Simulation summary

BiSbSeTe2 (Pm), sheet, 1 layer
functional: r2SCAN+D3(BJ)
remark: doubtful
electron affinity: 4.31 eV

antifluorite magnesium stannide, (111) face, film 3.9 angstroms in thickness
functional: revPBE
electron affinity: 3.44 eV

B3N2P (No. 44), (100) face, film 4.1 angstroms in thickness
functional: LDA
surface energy: 1.94 J/m2

LiBO2 (P21/c)
functional: r2SCAN
lattice constant a: 5.834 Å
lattice constant b: 4.357 Å
lattice constant c: 6.370 Å
experimental value: a = 5.853, b = 4.346 Å (monoclinic, infinite BO2 chains, single crystal, P2_1/c setting, single-crystal XRD, on the paper's own axes)

AlCu3In2O6 (No. 12), neutral Al antisite on the Cu site (Al_Cu) (4-fold site), 36-atom host supercell, chemical potentials taken from the elemental phases
functional: PBEsol
formation energy: -0.74 eV

AsPtSr (No. 194)
functional: PBE
remark: doubtful
density of states within about 0.4 eV of the Fermi level: 0.498 states/eV per atom

MoReS2Se2 (No. 8)
functional: PET-OMAD-S (machine-learned potential)
remark: doubtful: it includes the strain energy of another functional's geometry
formation energy: -0.56 eV/atom

B6Mg2Mn (No. 12)
functional: SevenNet-0 (machine-learned potential)
formation energy: -0.27 eV/atom

GeSSe (No. 156), neutral Se antisite on the S site (Se_S) (site 1 of 2), 24-atom host supercell, chemical potentials taken from the elemental phases
functional: PBE+D3(BJ)
formation energy: 0.24 eV

Al3SiSnY2 (No. 8)
functional: PET-OMAD-S (machine-learned potential)
shear modulus (Hill average): 46.72 GPa
Young's modulus (Hill average): 116.4 GPa

body-centered cubic molybdenum, (110) face, film 6.7 angstroms in thickness
functional: PBEsol
density of states within about 0.2 eV of the Fermi level: 1.020 states/eV per atom

rock-salt scandium monosulfide (No. 225), (110) face, film 3.6 angstroms in thickness
functional: BLYP
work function: 2.65 eV

magnesium phosphide (Mg3P2) (No. 224), (111) face, film 13.8 angstroms in thickness
functional: PBE
remark: doubtful: it includes the strain energy of another functional's geometry
surface energy: 0.39 J/m2

GeSi5 (No. 156), neutral vacancy on the Si sublattice (V_Si) (site 4 of 5), Ge-rich limit, 24-atom supercell
functional: AM05
remark: doubtful: it includes the strain energy of another functional's geometry
formation energy: 3.08 eV

AsGa2Sb (No. 156)
functional: AM05
density of states within about 0.4 eV of the Fermi level: 0.049 states/eV per atom

CHf2O (No. 166), (10-10) face, film 4.7 angstroms in thickness
functional: r2SCAN
work function: 3.78 eV